Formula & Space group & System & Theory & Volume [Å^3/atom] & experiment \\
\hline
LaPtInO6 & No. 149 & - & MACE-MPA-0 (machine-learned potential) & 15 & - \\
BaZrN2 & No. 166 & - & DFT-HSE06 & 16 & - \\
CdAl4Sb4Se & No. 160 & uniaxial strain ε = +1.2% along [11-20] & PET-MAD-S 1.6+D3(BJ) (machine-learned potential) & 29 & - \\
Y5Sc3As2P6 & No. 166 & - & DFT-PBEsol & 21 & - \\
ordered In0.25Al0.75P0.5As0.5 & No. 35 & - & DFT-HSE06 & 23 & - \\
ZrSn2O6 & No. 162 & - & MACE-MPA-0 (machine-learned potential) & 13 & - \\
Pd2CuIn2 & No. 139 & - & PET-OMat-S (machine-learned potential) & 17 & - \\
MoN & No. 194 & biaxially strained by -0.5% in the (11-20) plane & DFT-HSE06 & 10 & unstrained MoN (P63mc): volume = 10.01 Å³/atom (diffraction) \\
Ti2Cu2WRu3 & No. 99 & - & SevenNet-0 (machine-learned potential) & 14 & - \\
Ag12Sn2BiPb & I4/mmm & - & DFT-PBEsol & 19 & - \\
NiPdAuZn3 & No. 139 & biaxially strained by -1.5% in the (110) plane & PET-OMAD-S (machine-learned potential) & 13 & - \\
Si2CN4 & No. 41 & uniaxial strain ε = -0.5% along [010] & DFT-r2SCAN & 13 & - \\
TiVIr6 & P-6m2 & at 10 GPa & SevenNet-0 (machine-learned potential) & 14 & - \\
BaCuO2 & Cmmm & - & PET-MAD-S 1.6 (machine-learned potential) & 15 & - \\
LiSb3O4Br2 & No. 38 & biaxially strained by -2% in the (100) plane & DFT-HSE06 & 17 & - \\
Hf2Sn3S2Se8 & No. 156 & biaxially strained by +1.5% in the (0001) plane & PET-MAD-S 1.6+D3(BJ) (machine-learned potential) & 26 & - \\